Computed values

| compound | space group | case | functional | remark | cell volume per atom [Å³/atom] | observed |
|---|---|---|---|---|---|---|
| MgCd2ZnSe4 | R3m, no. 160 | - | WC | - | 27 | - |
| wurtzite-derived zinc antimony nitride | - | - | r2SCAN | - | 13 | - |
| Ca3SiO | Imma, no. 74 | under biaxial strain of +2% in the (001) plane | PBEsol | - | 21 | unstrained Ca3SiO (Pnma): volume 20.98 Å³/atom (diffraction) |
| Ti3Fe3Ir3In2Ga | Imm2 | - | HSE06 | - | 14 | - |
| Na2CdSnBr6 | R3, no. 146 | - | PBEsol | - | 30 | - |
| PdAg8 | I4/mmm, no. 139 | - | EAM (force field) | - | 17 | - |
| FeCoPt2 | P4/mmm, no. 123 | - | HSE12s | - | 14 | - |
| Sc4Ga3N7 | R-3m, no. 166 | - | PET-OMat-S (machine-learned potential) | - | 11 | - |
| Ag2SrCdCl6 | R3, no. 146 | - | PBEsol | - | 25 | - |
| Li2BeSiTe4 | I-4 | at 6 GPa | PBEsol+D3(BJ) | - | 23 | - |
| Zr3S2Se4 | P-3m1, no. 164 | under biaxial strain of -2% in the (0001) plane | GFN1-xTB (tight binding) | doubtful: it relaxed to a cell whose proportions differ from the given one's by over 8% | 23 | - |
| HfPtS3Se | P3m1, no. 156 | - | PET-OMAD-S+D3(BJ) (machine-learned potential) | - | 19 | - |